orthorhombic Ga₃Sn₅ in #47 was studied in DFT (LDA), where its mean atomic volume equals 23.0 Å³ per atom.
Within rVV10, orthorhombic CI₂Se₄ in #33 (remark: doubtful: it relaxed to a cell whose proportions differ from the given one's by over 8%) is found to have a mean atomic volume of 30.2 Å³ per atom.
NaCl-type zinc telluride was studied in PET-MAD-S 1.6 (machine-learned potential), where its mean atomic volume equals 23.5 Å³ per atom. Experiment gives ZnTe (F-43m) a volume of 28.22 Å³/atom (diffraction).
trigonal Mg₃Hg₃S₄Se₂ in #156 was studied in PET-OMAD-S (machine-learned potential), where its mean atomic volume equals 25.1 Å³ per atom.
VRh in P4/mmm was studied in CHGNet 0.3.0 (machine-learned potential) (remark: doubtful: it relaxed to a cell whose proportions differ from the given one's by over 8%), where its mean atomic volume equals 13.8 Å³ per atom. In experiments on VRh (P4/mmm), the volume is 13.58 Å³/atom (diffraction).
Within BEEF-vdW, orthorhombic Co₂Ni₃Al₃ in #38 (at 10 GPa) is found to have a mean atomic volume of 11.1 Å³ per atom.
Within optB88-vdW, TaSi in Cmmm is found to have a mean atomic volume of 16.0 Å³ per atom.
cubic SrPd₅ in #216 was studied in MS-PBEl, where its mean atomic volume equals 17.9 Å³ per atom. In the lab, SrPd5 (P6/mmm) shows a volume of 18.66 Å³/atom (diffraction).